DFT results

## C50H56F4N4S2 [P-1]
rMS-RPBEl results
remark: doubtful: it includes the strain energy of another functional's geometry
energy of formation: -0.10 eV/atom

## Au6NiBi [P4/mmm]
PBEsol+SOC results
calculated band gap: 0.00 eV

## UFe3B2 [P6/mmm], +3% biaxial strain in the (0001) plane
rSCAN results
density of states within about 0.2 eV of the Fermi level: 0.606 states/eV per atom
energy relative to the unstrained cell: 31.68 meV/atom
mean in-plane stress, positive in tension: 15.34 GPa

## WPt2Al4 [R-3m]
r2SCAN results
calculated band gap: 0.00 eV

## Cu6Ge [R-3m], on the lattice of Cu6Sn
r2SCAN results
density of states within about 0.2 eV of the Fermi level: 0.287 states/eV per atom

## C6Cl4S6Os2 [C2/m], under an applied pressure of 2 GPa
r2SCAN+rVV10 results
lattice constant a: 12.34 Å
lattice constant b: 8.243 Å
lattice constant c: 8.317 Å
density: 3.130 g/cm³
mean distance to the nearest neighbour: 1.769 Å
mean distance from the Os site to its 3 nearest neighbours: 1.866 Å

## ZnCd5S2Te4 [P3m1]
HSE06 results
calculated band gap: 1.06 eV

## VRe3Te8 [R-3m]
rev-vdW-DF2 results
density of states within about 0.4 eV of the Fermi level: 0.749 states/eV per atom

## PtAu4Cu3 [Pmmm]
LDA results
remark: doubtful: it includes the strain energy of another functional's geometry
energy of formation: -0.01 eV/atom

## Mg2NiGaO6 [R3], -0.5% (0001) biaxial strain
MACE-MPA-0 (machine-learned potential) results
volume: 9.9 Å³/atom

## C10H24P2O4 [C2/m]
RS-DDH results
calculated band gap: 6.82 eV

## TaPb2 [Fddd], +3% uniaxial strain along [010], other dimensions held
vdW-DF2 results
calculated band gap: 0.00 eV

## BaMoPO6 [P-31c]
r2SCAN results
mean electron mass: 1.34 m_e

## MnGa4 [Im-3m]
LDA results
remark: not the ground state
density of states within about 0.2 eV of the Fermi level: 0.539 states/eV per atom
spin polarisation near the Fermi level: 33.84 %
largest spin moment on one atom: 0.441 μB
lab value: ordered moment 0.8 μB (for Mn, at 1.5 K, by neutron powder diffraction, on a polycrystal)

## Mo6Co7 μ phase, under an applied pressure of 1.5 GPa
PBEsol results
change in volume: -0.507 %

## Y6Cu4AgAu [I4/mmm]
GAM results
energy of formation: -0.18 eV/atom